| Formula | Space group | System | Method | Remark | Result | experimental value |
|---|---|---|---|---|---|---|
| orthorhombic PdNiSi2 (100) surface | Pmn21 | film thickness 11.9 Å | PBE | doubtful: it includes the strain energy of another functional's geometry | surface energy 1.53 J/m2 | - |
| monoclinic SnGe3Si2N8 | Pm | neutral Ge-site vacancy (site 2 of 3), 28-atom supercell, referenced to the pure elements | optB88-vdW | doubtful: it includes the strain energy of another functional's geometry | formation energy 8.74 eV | - |
| trigonal BaCd2Sb2 | P-3m1 | neutral Cd-site vacancy, 30-atom supercell, referenced to the pure elements | PBEsol | doubtful: it includes the strain energy of another functional's geometry | formation energy 1.84 eV | - |
| tetragonal Na3PS4 | P-421c | - | PBEsol | - | lattice constant a 6.887 Å; lattice constant c 7.018 Å; density 2.277 g/cm³; mean distance to the nearest neighbour 2.347 Å; mean distance from P to its 4 nearest neighbours 2.060 Å | a = 6.952, c = 7.076 Å (tetragonal, diffraction); Na3PS4 (cubic, I-43m): density = 2.2 g/cm³ (approximate value) |
| NaYS2 | R-3m | (11-20) surface, 6.0 Å film | PBE | - | surface energy 0.90 J/m2 | - |
| trigonal TiMoC (11-20) surface | P3m1 | film thickness 4.5 Å | LDA | - | density of states within about 0.2 eV of the Fermi level 0.882 states/eV per atom | - |
| MgCdZnO3 | P21/m | Cu substituting for Cd, 1 in 4 | r2SCAN | - | lattice constant a 5.400 Å; lattice constant b 3.083 Å; lattice constant c 7.586 Å; mean distance from the doped site to its 6 nearest neighbours 2.217 Å; change in volume per atom -2.386 % | - |
| monoclinic Mg2Cd2HgTeSe4 (100) surface | C2 | film thickness 9.7 Å | r2SCAN | - | calculated band gap 1.57 eV | - |
| monoclinic PbMoO4 | C2/c | neutral Pb-site vacancy, 24-atom supercell, referenced to the pure elements | r2SCAN | doubtful: it includes the strain energy of another functional's geometry | formation energy 5.90 eV | - |
| trigonal GaAlNAs | P3m1 | neutral Al-site vacancy, 36-atom supercell, referenced to the pure elements | PET-OMat-S (machine-learned potential) | - | formation energy 0.87 eV | - |
| rock-salt TaC (110) surface | - | film thickness 7.9 Å | vdW-DF-C09 | - | density of states within about 0.2 eV of the Fermi level 0.454 states/eV per atom | - |
| auricupride (Cu3Au) | - | (111) facet, film thickness 4.3 Å | WC | - | surface energy 1.70 J/m2 | - |